DFT results

With HSE06, we obtain for ThCr2Si2-type Cu2BaS2 a computed band gap of 1.34 eV. Experiment gives Cu2BaS2 (α, Pnma) a band gap of 2.3 eV.
With PBEsol, we obtain for Pt6GeSi2 (space group P31m, no. 157) (at 2 GPa) a mean density of states in a window of roughly ±0.2 eV centred on E_F of 0.178 states/eV per atom.
Calculations on Ga4As3Bi (space group Pmm2, no. 25) (+0.75% biaxial strain in the (001) plane) with r²SCAN yield a lattice constant a of 4.151 Å, a b-axis length of 8.322 Å, a length of lattice vector c of 5.799 Å, a ρ of 5.907 g/cm³, a nearest-neighbor distance averaged over all atoms of 2.500 Å and a shortest center-to-vertex distance in the As coordination polyhedron of 2.451 Å.
Calculations on InSc2YN4 (space group I4/mmm, no. 139) with PBEsol yield an electron effective mass m* of 0.30 m_0.
With LDA, we obtain for SnGe2O6 (space group C2) (-2% biaxial strain in the (010) plane) (remark: doubtful: it relaxed to a cell whose proportions differ from the given one's by over 8%) an electron effective mass m* of 0.32 m_0.
Calculations on AgAsO3 (space group R3m, no. 160) with r2SCAN0 yield a computed smallest direct gap of 2.768 eV.
Calculations on Al3P2As (space group P3m1, no. 156) with PBE yield a computed band gap of 1.38 eV.
Calculations on AlGa5AsSb5 (space group Cm, no. 8) with PBEsol (remark: doubtful: it includes the strain energy of another functional's geometry) yield an E_f of -0.13 eV atom⁻¹.
With PBEsol, we obtain for NiCrAs (space group P-62m, no. 189) (+6.75% shear strain between [11-20] and [1-100]) a magnetic moment of 0.93 μ_B/atom. When unstrained NiCrAs (P-62m) is measured, the saturation moment per atom is 0.3713 μB (powder, 4.2 K, SQUID magnetometry).
Calculations on Sc2InGaO6 (space group P-3m1) with PBEsol yield an E_f of -2.54 eV atom⁻¹.
Calculations on Mg3Al2O6 (space group R3m) (+0.8% biaxial strain in the (0001) plane) with PBEsol yield a lattice constant a of 3.174 Å, a length of lattice vector c of 40.19 Å, a ρ of 3.167 g/cm³, a nearest-neighbor distance averaged over all atoms of 1.926 Å, a shortest center-to-vertex distance in the O coordination polyhedron of 1.832 Å and a longest O bond length in the first coordination shell of 2.046 Å.
With PBEsol, we obtain for VTaSe5 (space group I4mm, no. 107) a V/N of 36.2 A^3/atom.